First-principles data

[GGA-PBE] TiV2NbO8 (C2/m), -0.5% biaxial strain in the (010) plane: volume = 10.7 Å³/atom
[PBEsol+U] tetragonal titanium dioxide (TiO2) (P42/nmc), pressure: 4 GPa: volume = 9.5 Å³/atom; vs experimental value: TiO2 (P42/mnm) at ambient pressure: volume 10.40 Å³/atom (diffraction)
[DFT-LDA] monoclinic ScGa2PO7 (Cm), +1.5% [010] uniaxial strain: volume = 11.5 Å³/atom
[SevenNet-0 (machine-learned potential)] B20 nickel monosilicide (P213), +3% [110] uniaxial strain: volume = 11.5 Å³/atom; vs experimental value: unstrained NiSi (Pnma): volume 12.15 Å³/atom (diffraction)